DFT results

- α-zirconium oxyphosphate [C2/m]: r2SCAN meta-GGA volume 13.3 Å³ per atom; vs experiment: Zr2O(PO4)2 (Cmce): volume 13.06 Å³/atom (diffraction)
- GaMnLa2O6 [P21/c]: r2SCAN+U volume 12.1 Å³ per atom
- Ca11Si4O18S [I4/mmm]: r2SCAN meta-GGA volume 14.1 Å³ per atom; vs experiment: Ca11Si4O18S (I-4m2): volume 14.18 Å³/atom (diffraction)
- Cr2NiCuO8 [C2/m]: r2SCAN+U volume 11.7 Å³ per atom
- CuGaOS [P21/c]: r2SCAN meta-GGA volume 16.8 Å³ per atom
- ZnSiAsP [Cc]: r2SCAN meta-GGA volume 20.1 Å³ per atom
- scheelite-type sodium pertechnetate: r2SCAN meta-GGA volume 13.7 Å³ per atom
- GaMg2CuSe4 [I-42m]: r2SCAN meta-GGA volume 24.0 Å³ per atom
- PtGeSe4 [C2/m]: r2SCAN+rVV10 volume 22.2 Å³ per atom
- tin(II) chloride fluoride (SnClF) [Pnma]: r2SCAN+rVV10 volume 22.1 Å³ per atom; vs experiment: volume 22.59 Å³/atom (diffraction)
- Al4Ni2Mn [R-3m]: r2SCAN meta-GGA volume 13.5 Å³ per atom
- SnTaF7 [P21/m]: r2SCAN+rVV10 volume 13.2 Å³ per atom
- ZnRhSm [Pnma]: r2SCAN meta-GGA volume 19.3 Å³ per atom
- ReSc6O12 [R-3]: r2SCAN meta-GGA volume 11.3 Å³ per atom
- brucite-type manganese hydroxide: r2SCAN+U+rVV10 volume 8.8 Å³ per atom; vs experiment: volume 8.20 Å³/atom (300 K, diffraction)
- CdI2-type silicon disulfide: r2SCAN+rVV10 volume 18.3 Å³ per atom; vs experiment: SiS2 (I-42d): volume 21.34 Å³/atom (diffraction)
- YPS [Pnma]: r2SCAN meta-GGA volume 20.0 Å³ per atom
- ScPd [Pm-3m]: r2SCAN meta-GGA volume 17.9 Å³ per atom; vs experiment: volume 17.69 Å³/atom (diffraction)
- ThAsSe [P4/nmm]: r2SCAN meta-GGA volume 24.4 Å³ per atom
- Cu2Sr2SeSF2 [P4mm]: r2SCAN meta-GGA volume 17.5 Å³ per atom
- Ca3SeO6 [R-3]: r2SCAN meta-GGA volume 13.1 Å³ per atom
- ordered Hg0.5Cd0.5Te0.5Se0.5 [R3m]: r2SCAN+rVV10 volume 31.6 Å³ per atom
- Cr4InCuS8 [F-43m]: r2SCAN meta-GGA volume 18.2 Å³ per atom
- Ba3MgSi2O8 [P-3]: r2SCAN meta-GGA volume 14.2 Å³ per atom
- VInF4 [C2/c]: r2SCAN+U volume 14.8 Å³ per atom
- Hg2CdTe3 [Cc]: r2SCAN+rVV10 volume 34.7 Å³ per atom
- Fe2WO6 [Pbcn]: r2SCAN+U volume 10.6 Å³ per atom; vs experiment: volume 10.59 Å³/atom (diffraction)
- LaKTe2 [R-3m]: r2SCAN+rVV10 volume 38.4 Å³ per atom; vs experiment: volume 38.36 Å³/atom (diffraction)
- ordered MgTe0.75Se0.25 [R3m]: r2SCAN+rVV10 volume 31.4 Å³ per atom
- Cr5BaS8 [C2/m]: r2SCAN meta-GGA volume 18.5 Å³ per atom
- AgB4O6F [C2]: r2SCAN meta-GGA volume 11.5 Å³ per atom
- Mo3FeS4 [P-1]: r2SCAN meta-GGA volume 17.0 Å³ per atom; vs experiment: volume 16.79 Å³/atom (diffraction)